First-principles data

[PBEsol+SOC] HfNb2TiSi8 (space group Amm2) (remark: doubtful: it includes the strain energy of another functional's geometry): ΔEf = -0.6 eV atom⁻¹
[DFT (PBE)] Ti4GaC2Bi (space group P-6m2): lattice constant a = 3.187 angstrom, c = 13.61 angstrom, density ρ = 6.852 g cm⁻³, average nearest-neighbour interatomic distance = 2.343 angstrom, shortest bond length from Ga to its first coordination sphere = 2.858 angstrom, largest Ga–ligand distance in the first coordination shell = 3.187 angstrom
[DFT (PBEsol)] InGaO3 (space group R3c), +1.6% biaxial strain in the (0001) plane, other dimensions held: average nearest-neighbour interatomic distance = 1.998 angstrom, shortest bond length from In to its first coordination sphere = 2.140 angstrom, largest In–ligand distance in the first coordination shell = 2.261 angstrom
[optB88-vdW] B2 ZrRu (space group Pm-3m): cell volume per atom = 17 Å^3/atom; vs experiment: volume 17.21 Å³/atom (diffraction)
[DFT (PBEsol)] HfNbTi2O8 (space group Cm): cell volume per atom = 13 Å^3/atom
[PET-OMAD-S (machine-learned potential)] Ni3Au2Cd3 (space group Pmmm), +1.6% biaxial strain in the (001) plane (remark: without LO-TO splitting): highest Γ-point phonon frequency = 203 cm-1
[DFT-LDA] WMo4As4P (space group Cm): near-Fermi-level density of states (DOS, window half-width ≈ 0.2 eV) = 0.451 states/eV per atom
[PBE+D3(BJ)] NbW3Se4Te4 (space group Pm) (remark: doubtful): near-Fermi-level density of states (DOS, window half-width ≈ 0.4 eV) = 0.315 states/eV per atom
[DFT (PBEsol)] MgZnO2 (space group P3m1), +1.5% biaxial strain in the (0001) plane: lattice constant a = 3.279 angstrom, c = 15.60 angstrom, density ρ = 4.173 g cm⁻³, average nearest-neighbour interatomic distance = 1.982 angstrom, shortest bond length from Zn to its first coordination sphere = 1.978 angstrom, largest Zn–ligand distance in the first coordination shell = 1.995 angstrom
[DFT (PBEsol)] L10 NiCu (space group P4/mmm), -2.4% biaxial strain in the (001) plane: lattice constant a = 2.408 angstrom, c = 3.658 angstrom, density ρ = 9.574 g cm⁻³, average nearest-neighbour interatomic distance = 2.408 angstrom, shortest bond length from Ni to its first coordination sphere = 2.408 angstrom, largest Ni–ligand distance in the first coordination shell = 2.499 angstrom
[DFT (PBEsol)] ZrSi2N4 (space group P2_1/m): density ρ = 3.903 g cm⁻³, average nearest-neighbour interatomic distance = 1.782 angstrom, lattice constant a = 7.910 angstrom, length of lattice vector b = 3.052 angstrom, c = 7.926 angstrom, angle between the a and c axes of the conventional cell = 115.2 deg
[r2SCAN+rVV10] W3MoO8 (space group P-6m2): B0 = 118 GPa
[r2SCAN+D3(BJ)] Bi2Sb4Te9 (space group P-3m1), -4.5% biaxial strain in the (0001) plane: lattice constant a = 4.121 angstrom, c = 32.65 angstrom, density ρ = 7.102 g cm⁻³, average nearest-neighbour interatomic distance = 3.013 angstrom, shortest bond length from Te to its first coordination sphere = 2.960 angstrom, largest Te–ligand distance in the first coordination shell = 3.209 angstrom
[AM05] Mn3InC (space group Pm-3m): cell volume per atom = 11 Å^3/atom
[DFT (PBEsol)] yttrium orthoaluminate (YAlO3) (space group R32) (remark: without LO-TO splitting): highest Γ-point phonon frequency = 696 cm-1
[DFT (PBEsol)] Sn2InN (space group P63/mmc): density ρ = 7.568 g cm⁻³, average nearest-neighbour interatomic distance = 2.618 angstrom, lattice constant a = 3.274 angstrom, c = 17.31 angstrom, average distance from the Sn site to its 3 nearest neighbors = 2.400 angstrom
[DFT-LDA] inverse perovskite Ti3AlN, at 3 GPa (remark: without LO-TO splitting): highest Γ-point phonon frequency = 691 cm-1
[HSE06@PBE] Na5LiF6 (space group P-3m1): calculated band-gap energy = 8.4 eV
[DFT (r2SCAN)] bismuth(III) telluride (Bi2Te3), two-dimensional (2D) nanosheet: mean in-plane stiffness (2D Young's modulus) = 27.37 N/m
[PET-MAD-S 1.6 (machine-learned potential)] δ-tantalum mononitride (space group Fm-3m): B0 = 291 GPa; vs experiment: TaN (phase not stated): bulk modulus 288 GPa
[DFT (r2SCAN)] tin(II) selenide (SnSe) (space group P6_3/mmc): cell volume per atom = 28 Å^3/atom; vs experiment: SnSe (Fm-3m): volume 27.27 Å³/atom (diffraction)
[PET-OMat-S (machine-learned potential)] InGaN2 (space group P-4m2): B0 = 140 GPa
[DFT (PBEsol)] Bi3Se4Br (space group C2/m): calculated minimum direct band gap = 0.963 eV
[PET-MAD-S 1.6 (machine-learned potential)] K2Sn2O3 (space group I213), +1.6% biaxial strain in the (111) plane: strain-induced change in total energy = 1.915 meV atom⁻¹, ⟨σ∥⟩ (tension positive) = 0.878 GPa